| formula | space group | theory | volume [Å³ per atom] | expt. |
|---|---|---|---|---|
| CaMgPd$_{2}$ | P4/mmm, no. 123 | r2SCAN | 18.5 | - |
| hexagonal Fe3UB2 | #191 | PBE | 10.6 | volume 11.04 Å³/atom (diffraction) |
| Cs$_{2}$SnGeBr$_{6}$ | Amm2, no. 38 | r²SCAN+rVV10 | 36.7 | - |
| Ca$_{2}$Pd | I4/mmm, no. 139 | r2SCAN | 28.4 | - |
| ZrVO$_{3}$(PO$_{4}$) | P-3, no. 147 | r2SCAN | 17.4 | - |
| NbSeCl$_{3}$ | P2/c, no. 13 | r²SCAN+D4 | 25.4 | volume 25.03 Å³/atom (293 K, diffraction) |
| P8S3 | R3 | r²SCAN+rVV10 | 25.2 | - |
| SrCaSn$_{2}$S$_{4}$ | P4mm, no. 99 | r2SCAN | 25.2 | - |